Calculated properties

HSE03 predicts that B20 iron monosilicide (pressurized to 6 GPa) (remark: doubtful: the step to a band edge, which was taken from another method's bands, may not hold here) has a computed band-gap energy of 1.2 eV. In experiments on FeSi (cubic B20, P213) at ambient pressure, the band gap is 0.07 eV (single crystal, 10 K, infrared reflectivity with Kramers-Kronig analysis).
rSCAN gives atokite (Pd₃Sn) a computed band-gap energy of 0.0 eV.